Computed values

DFT-PBEsol gives stannite copper cadmium germanium sulfide (remark: without LO-TO splitting) a highest phonon wavenumber at q = 0 (without LO–TO splitting) of 374 cm-1. In the lab, Cu2CdGeS4 (Pmn21) shows a highest zone-centre phonon of 388 cm⁻¹ (powder, 295 K, micro-Raman). DFT-PBEsol predicts that AgCu$_{2}$Al$_{2}$ in No. 127 (remark: without LO-TO splitting) has a highest phonon wavenumber at q = 0 (without LO–TO splitting) of 342 cm-1.